Simulation summary

## CaCo3V4O12 (Im-3)
DFT (r2SCAN) results
lattice parameter along the a axis: 7.314 Å
experiment: a = 7.343 Å

## fergusonite LaNbO4 (C2/c), Cd substituting for Nb, 1 in 4
DFT-PBEsol results
lattice parameter along the a axis: 7.487 Å
length of lattice vector b: 11.63 Å
length of lattice vector c: 5.367 Å
mean distance between the dopant and its 4 nearest neighbours: 2.183 Å
relative change in volume per atom: 1.203 %

## MgB4 (Pnma), point defect P_{B} (6-fold site), 1 in 32
DFT (r2SCAN) results
remark: doubtful
lattice parameter along the a axis: 5.495 Å
length of lattice vector c: 7.490 Å

## ordered Mg0.5Zn1.5RhSi (P3m1), point defect Bi_{Si} (site 1 of 2), 1 in 8
DFT (r2SCAN) results
lattice parameter along the a axis: 4.134 Å
length of lattice vector c: 8.322 Å
mean distance between the dopant and its 3 nearest neighbours: 2.588 Å
relative change in volume per atom: 3.227 %

## Ba2Au4Ga3Sb (C222), point defect K_{Ba}, 1 in 6
DFT-PBEsol results
lattice parameter along the a axis: 6.666 Å
length of lattice vector b: 6.681 Å
length of lattice vector c: 10.35 Å
mean distance between the dopant and its 18 nearest neighbours: 3.571 Å
relative change in volume per atom: -0.298 %

## BaIn4Ga3 (P4/mmm)
DFT (r2SCAN) results
lattice parameter along the a axis: 4.959 Å
length of lattice vector c: 8.330 Å

## Rb2Li2ThO4 (C2/m), point defect N_{O} (4-fold site), 1 in 16
DFT (r2SCAN) results
lattice parameter along the a axis: 12.78 Å
length of lattice vector b: 3.632 Å
length of lattice vector c: 6.744 Å
mean distance between the dopant and its 4 nearest neighbours: 2.166 Å
relative change in volume per atom: 0.355 %

## TaCu3Zn2 (P4/mmm)
DFT (r2SCAN) results
lattice parameter along the a axis: 2.822 Å
length of lattice vector c: 9.965 Å

## U2N2Te (I4/mmm), point defect O_{N}, 1 in 10
DFT-PBEsol results
lattice parameter along the a axis: 3.832 Å
length of lattice vector c: 12.38 Å
mean distance between the dopant and its 4 nearest neighbours: 2.268 Å
relative change in volume per atom: 0.231 %

## Ta2Zn3Al3 (Pmmm), point defect Ga_{Zn} (next to 4 Al, 4 Ta and 4 Zn), 1 in 12
DFT (r2SCAN) results
lattice parameter along the a axis: 3.932 Å
length of lattice vector b: 3.961 Å
length of lattice vector c: 7.758 Å
mean distance between the dopant and its 12 nearest neighbours: 2.790 Å
relative change in volume per atom: 0.213 %

## NbSi7C8 (P-4m2)
DFT (r2SCAN) results
lattice parameter along the a axis: 6.254 Å
length of lattice vector c: 4.443 Å

## ordered Cd0.4Zn0.6Se0.4Te0.6 (Cm), point defect S_{Se} (next to 2 Cd and 2 Zn), 1 in 6
DFT (r2SCAN) results
lattice parameter along the a axis: 14.23 Å
length of lattice vector b: 4.318 Å
length of lattice vector c: 10.54 Å
mean distance between the dopant and its 4 nearest neighbours: 2.471 Å
relative change in volume per atom: -0.886 %

## CsCl-type IrAl, point defect Sc_{Ir}, 12.5% Sc
DFT (r2SCAN) results
lattice parameter along the a axis: 3.030 Å
mean distance between the dopant and its 8 nearest neighbours: 2.682 Å
relative change in volume per atom: 3.778 %

## AgC2N3 (Pnma), point defect Mo_{Ag}, 1 in 8
DFT (r2SCAN) results
lattice parameter along the a axis: 15.73 Å
length of lattice vector b: 3.528 Å
length of lattice vector c: 6.457 Å
mean distance between the dopant and its 2 nearest neighbours: 2.091 Å
relative change in volume per atom: 1.619 %

## IrRhZnSn, (110) film, about 9 Å thick
DFT-PBEsol results
lattice parameter along the a axis: 4.390 Å
length of lattice vector b: 6.208 Å
average nearest-neighbour interatomic distance: 2.625 Å
out-of-plane distance between the outermost atoms: 7.006 Å

## V3Ru (Cmcm)
DFT (r2SCAN) results
lattice parameter along the a axis: 5.965 Å
length of lattice vector b: 8.386 Å
length of lattice vector c: 4.207 Å
calculated density: 8.013 g/cm3
average nearest-neighbour interatomic distance: 2.540 Å
minimum distance between any two atoms: 2.536 Å

## Fr2AgBiI6 (Fm-3m), point defect Sn_{Bi}, 1 in 4
DFT (r2SCAN) results
lattice parameter along the a axis: 12.12 Å
mean distance between the dopant and its 6 nearest neighbours: 3.062 Å
relative change in volume per atom: -1.223 %

## Pd5AgP (P4/mmm), point defect Hg_{Ag}, 1 in 4
DFT (r2SCAN) results
lattice parameter along the a axis: 3.934 Å
length of lattice vector c: 6.952 Å
mean distance between the dopant and its 12 nearest neighbours: 2.849 Å
relative change in volume per atom: 0.605 %

## Hf4S5Se2Te (Cm)
r²SCAN+D3(BJ) results
lattice parameter along the a axis: 25.23 Å
length of lattice vector b: 3.697 Å
length of lattice vector c: 6.405 Å

## stannite Cu2CdSnSe4 (I-42m), point defect O_{Se}, 1 in 16
DFT (r2SCAN) results
lattice parameter along the a axis: 5.801 Å
length of lattice vector c: 11.27 Å
mean distance between the dopant and its 4 nearest neighbours: 2.137 Å
relative change in volume per atom: -3.508 %

## Ta8RuAlC6 (P-6m2), point defect Sc_{Ta} (site 2 of 4), 12.5% Sc
DFT (r2SCAN) results
lattice parameter along the a axis: 3.130 Å
length of lattice vector c: 24.23 Å
mean distance between the dopant and its 3 nearest neighbours: 2.228 Å
relative change in volume per atom: 1.948 %

## Ti2V3Mo2 (C2/m)
DFT (r2SCAN) results
lattice parameter along the a axis: 7.543 Å
length of lattice vector b: 4.364 Å
length of lattice vector c: 6.768 Å
calculated density: 7.070 g/cm3
average nearest-neighbour interatomic distance: 2.575 Å
mean nearest-neighbour (NN) distance of titanium for a coordination number of 14: 2.861 Å

## A15 Cr3Rh (Pm-3n), Fe substituting for Rh, 1 in 8
DFT (r2SCAN) results
remark: doubtful
lattice parameter along the a axis: 4.782 Å
mean distance between the dopant and its 12 nearest neighbours: 2.749 Å
relative change in volume per atom: 12.84 %

## FeGaGe (Fddd), point defect Si_{Ge}, 1 in 12
DFT-PBEsol results
lattice parameter along the a axis: 4.716 Å
length of lattice vector b: 8.530 Å
length of lattice vector c: 16.35 Å
mean distance between the dopant and its 15 nearest neighbours: 2.848 Å
relative change in volume per atom: -0.530 %